| compound | symmetry | theory | volume [Å³/atom] | experiment |
|---|---|---|---|---|
| Zn₆Te₅Se | P-4m2 | PET-OMAD-S (machine-learned potential) | 27 | - |
| Ge3N4 | I-43d | DFT-PBEsol | 11 | - |
| Fe5NiC2 | C2 | DFT-PBEsol | 10 | - |
| germanium oxide (GeO₂) | P6₄22 | DFT-PBE | 17 | GeO2 (P42/mnm): volume 9.21 Å³/atom (diffraction) |
| ordered LiTa₀.₅Nb₀.₅O₃ | R3 | SevenNet-l3i5 (machine-learned potential) | 11 | - |
| ordered YAl₀.₅Ga₀.₅O₃ | R3 | DFT (r2SCAN) | 11 | - |
| W2MoSi6 | Fmmm | DFT-PBE | 14 | - |
| PbSiO₄ | Pmn2₁ | MACE-MPA-0 (machine-learned potential) | 11 | - |
| chalcopyrite silver indium ditelluride | - | DFT-PBE | 35 | volume 33.02 Å³/atom (diffraction) |
| HfSnS₄ | P2₁ | DFT-PBEsol | 21 | - |
| MgO | F-43m | PET-OMAD-S (machine-learned potential) | 12 | MgO (Fm-3m): volume 9.34 Å³/atom (diffraction) |
| Ni4InSb | P-6m2 | DFT-PBE | 14 | - |